With DFT-r2SCAN, we obtain for CsLiCl2 (P4/nmm) a volume of 28.5 Å³ per atom.
Calculations on monoclinic AgAsS2 (P2_1/c) with DFT-PBE yield a volume of 23.7 Å³ per atom. As measured, AgAsS2 (R-3) has a volume of 21.44 Å³/atom (diffraction).
With DFT-r2SCAN, we obtain for KNa5O3 (I-4m2) a volume of 15.2 Å³ per atom.
Calculations on tetragonal yttrium gold silicide (YAu2Si2) (I4/mmm) (NSP calculation) with DFT-r2SCAN yield a volume of 18.4 Å³ per atom.